1. moganite (silica), -1% uniaxial strain along [001]: PET-OMat-S (machine-learned potential) mean atomic volume 13.6 Å³/atom [measured: unstrained SiO2 (C2/c): volume 12.67 Å³/atom (298 K, diffraction)]
2. beta-silicon nitride, -0.8% uniaxial strain along [0001]: SevenNet-l3i5 (machine-learned potential) strain energy 0.992 meV/atom, axial stress under uniaxial loading (tensile positive) -3.763 GPa